First-principles data

* MgHg2Te3 (Imm2): PET-MAD-S 1.6+D3(BJ) (machine-learned potential) (remark: without LO-TO splitting) ω_max(Γ) 252 cm⁻¹
* Sc2NiAs (Amm2): MACE-MPA-0 (machine-learned potential) (remark: without LO-TO splitting) ω_max(Γ) 214 cm⁻¹
* Ag2TlAsS4 (I222): DFT-LDA (remark: without LO-TO splitting) ω_max(Γ) 386 cm⁻¹
* tetragonal AgAuPdSc (I-4m2): GGA-PBEsol (remark: without LO-TO splitting) ω_max(Γ) 229 cm⁻¹
* orthorhombic NiRu6Ta5 (Immm): SevenNet-l3i5 (machine-learned potential) (remark: doubtful: it relaxed to a cell whose proportions differ from the given one's by over 8%; without LO-TO splitting) ω_max(Γ) 197 cm⁻¹
* trigonal GaYN2 (P3m1): PET-OMAD-S (machine-learned potential) (remark: without LO-TO splitting) ω_max(Γ) 623 cm⁻¹
* monoclinic Pt2Sn3S10 (C2/m): rVV10 (remark: without LO-TO splitting) ω_max(Γ) 327 cm⁻¹
* monoclinic TiMn2S4 (C2/m): r2SCAN meta-GGA (remark: doubtful; without LO-TO splitting) ω_max(Γ) 347 cm⁻¹
* Mg2Ni3As (P63/mmc): PET-OMat-S (machine-learned potential) (remark: without LO-TO splitting) ω_max(Γ) 321 cm⁻¹
* PtAgCu2 (R-3m): EAM (force field) (remark: without LO-TO splitting) ω_max(Γ) 238 cm⁻¹
* trigonal YMg2As2 (P-3m1): GGA-PBEsol (remark: without LO-TO splitting) ω_max(Γ) 285 cm⁻¹
* tetragonal silver(II) sulfate (I-4): DFT-LDA (remark: without LO-TO splitting) ω_max(Γ) 1028 cm⁻¹; vs observed: AgSO4 (beta, monoclinic CuSO4-related, P21/c): highest zone-centre phonon 1184 cm⁻¹ (powder, Raman spectroscopy)
* tetragonal BiGaPt2Zr2 (I-42d): PET-OMat-S (machine-learned potential) (remark: without LO-TO splitting) ω_max(Γ) 220 cm⁻¹
* orthorhombic PdPt4Zr (Cmcm): PET-OMAD-S (machine-learned potential) (remark: without LO-TO splitting) ω_max(Γ) 205 cm⁻¹
* Pt3Ni5 (R3m): MACE-MPA-0 (machine-learned potential) (remark: without LO-TO splitting) ω_max(Γ) 266 cm⁻¹
* rhombohedral AlGa8Ni6 (R-3): MACE-MPA-0 (machine-learned potential) (remark: without LO-TO splitting) ω_max(Γ) 330 cm⁻¹
* Sc2InAlN4 (P4/mmm): MACE-MPA-0+D3(BJ) (machine-learned potential) (remark: without LO-TO splitting) ω_max(Γ) 703 cm⁻¹
* monoclinic OsSrO3 (C2/m): GGA-PBEsol (remark: without LO-TO splitting) ω_max(Γ) 770 cm⁻¹
* tetragonal NiZrSi (P4/nmm): PET-OMat-S (machine-learned potential) (remark: without LO-TO splitting) ω_max(Γ) 364 cm⁻¹
* trigonal Al6CuNiPt2 (P3m1): GGA-PBEsol (remark: without LO-TO splitting) ω_max(Γ) 378 cm⁻¹
* HfZrO (P3m1): SevenNet-0 (machine-learned potential) (remark: without LO-TO splitting) ω_max(Γ) 304 cm⁻¹
* orthorhombic Ga5PSb4 (Imm2): GGA-PBEsol (remark: without LO-TO splitting) ω_max(Γ) 339 cm⁻¹
* ScAgZn2 (F-43m): PET-OMat-S (machine-learned potential) (remark: without LO-TO splitting) ω_max(Γ) 225 cm⁻¹
* monoclinic HfIn2Cl2Br4 (C2/m): GGA-PBEsol (remark: without LO-TO splitting) ω_max(Γ) 297 cm⁻¹
* rhombohedral GaIn4AsSb4 (R3m): PET-OMAD-S (machine-learned potential) (remark: without LO-TO splitting) ω_max(Γ) 206 cm⁻¹
* RhPt2Pd8 (C2/m): PET-OMat-S (machine-learned potential) (remark: without LO-TO splitting) ω_max(Γ) 201 cm⁻¹
* Zr3O2 (R-3c): SevenNet-l3i5 (machine-learned potential) (remark: without LO-TO splitting) ω_max(Γ) 500 cm⁻¹
* monoclinic Pd5Te (C2/m): GGA-PBEsol (remark: without LO-TO splitting) ω_max(Γ) 213 cm⁻¹
* trigonal Nb3TiC2As2 (P3m1): PET-MAD-S 1.6 (machine-learned potential) (remark: without LO-TO splitting) ω_max(Γ) 546 cm⁻¹
* orthorhombic InKSe (Cmcm): MACE-MPA-0 (machine-learned potential) (remark: without LO-TO splitting) ω_max(Γ) 174 cm⁻¹
* monoclinic Sn2Ni2Sb (P21/m): PET-OMat-S (machine-learned potential) (remark: without LO-TO splitting) ω_max(Γ) 206 cm⁻¹
* tetragonal Rh2LaP2 (I4/mmm): PET-OMAD-S (machine-learned potential) (remark: without LO-TO splitting) ω_max(Γ) 365 cm⁻¹